Calculated properties

tetragonal Ni$_{5}$PTl (P4/mmm); DFT-HSE06; calculated energy band gap: 0.00 eV
rhombohedral CrCsTe$_{2}$ (R3m); DFT-HSE06; calculated energy band gap: 1.02 eV
chrysene (C$_{18}$H$_{12}$); HSE06+D3; calculated energy band gap: 3.22 eV [experiment: optical gap 3.3 eV (20 K, transmission EELS)]
Ta8Nb2Ni (C2/m); vdW-DF3-opt1; calculated energy band gap: 0.00 eV
rhombohedral Ba$_{2}$CuPt (R3m), -1.5% biaxial strain in the (0001) plane; HISS; calculated energy band gap: 0.00 eV
Ga3NP2 (P3m1); B3LYP (remark: doubtful: the run may have ended in a false, metastable or unconverged electronic or spin state); calculated energy band gap: 0.00 eV
1T-niobium(IV) telluride, -0.8% uniaxial strain along [11-20]; TASK; calculated energy band gap: 0.00 eV [experiment: unstrained NbTe2 (C2/m): band gap 0 eV (a metal, no gap)]
orthorhombic CoNi$_{3}$Si$_{4}$V$_{4}$ (Pmm2), at 8 GPa; HISS; calculated energy band gap: 0.00 eV
tetragonal AuCs$_{5}$O$_{2}$Te (P4/mmm), -1.5% uniaxial strain along [001]; DFT-HSE06; calculated energy band gap: 2.21 eV
FeCo2Ni (I-4m2), -1.6% biaxial strain in the (001) plane; HISS; calculated energy band gap: 0.00 eV
hexagonal B$_{4}$MgSi (P6/mmm), on the lattice of MgAlB4; DFT (LDA); calculated energy band gap: 0.00 eV
In2Te3 (P3m1); rVV10; calculated energy band gap: 0.00 eV [experiment: In2Te3 (F-43m): band gap 1.0 eV (298 K)]
rhombohedral BN$_{4}$PSi (R3); DFT-PBEsol; calculated energy band gap: 4.11 eV
MoInO4 (P-3m1); DFT-r2SCAN; calculated energy band gap: 3.31 eV
tetragonal BeCd$_{3}$Te$_{4}$ (I$\bar{4}$2m), +3.38% shear strain between [100] and [001]; mBJ; calculated energy band gap: 2.03 eV
orthorhombic Cu$_{6}$Hf$_{3}$Ti (Amm2), on the lattice of Hf3TiPt6; DFT (LDA); calculated energy band gap: 0.00 eV
tetragonal BaCs$_{2}$F$_{2}$SrTe$_{2}$ (P4mm), at 4.5 GPa; SCAN0; calculated energy band gap: 2.60 eV
tetragonal CrMoN$_{2}$ (P4/mmm), at 6 GPa; DFT-PBEsol; calculated energy band gap: 0.00 eV
trigonal As$_{2}$Cu$_{2}$Lu (P$\bar{3}$m1); HSEsol; calculated energy band gap: 0.00 eV
hexagonal cadmium(II) telluride (P6$_{3}$/mmc), at 4 GPa; vdW-DF2; calculated energy band gap: 0.00 eV [experiment: CdTe (phase not stated) at ambient pressure: band gap 1.5 eV (bulk crystal)]
Sc3Te4 (I-43d), on the lattice of Np3Te4; HISS; calculated energy band gap: 0.00 eV
trigonal Ag$_{2}$F$_{6}$Re (P$\bar{3}$m1); DFT-HSE06; calculated energy band gap: 2.64 eV
trigonal S$_{3}$Sn$_{2}$Te (P3m1), +3% uniaxial strain along [1-100]; DFT (LDA); calculated energy band gap: 0.00 eV
orthorhombic As$_{4}$Co$_{4}$Y$_{3}$ (Immm); vdW-DF3-opt2; calculated energy band gap: 0.00 eV
monoclinic Cd$_{2}$MgSSe$_{2}$ (Cm); DFT-HSE06; calculated energy band gap: 2.28 eV
orthorhombic AsKNa$_{2}$O$_{4}$ (I222), on the lattice of KAg2AsO4; HSE12s; calculated energy band gap: 5.65 eV
tetragonal Al$_{5}$Cu$_{3}$NiRh (P4mm), -2% biaxial strain in the (100) plane; DFT-r2SCAN; calculated energy band gap: 0.00 eV
tetragonal Pb$_{4}$S$_{2}$SeTe (I$\bar{4}$2m), on the lattice of Hg4S2SeTe; DFT (LDA); calculated energy band gap: 0.00 eV
orthorhombic AgCuPdS$_{4}$ (Imma), at 6 GPa; DFT-PBEsol; calculated energy band gap: 0.00 eV
Ga4AlAs3Sb2 (Imm2), at 2 GPa; DFT-HSE06; calculated energy band gap: 1.14 eV
monoclinic C$_{13}$H$_{11}$Br$_{2}$N$_{2}$Sb (Cm), +1.6% biaxial strain in the (001) plane, other dimensions held; GW (G₀W₀@r2SCAN); calculated energy band gap: 4.29 eV
tetragonal Cu$_{2}$I$_{4}$Mg (I$\bar{4}$2m); DFT-PBEsol; calculated energy band gap: 1.88 eV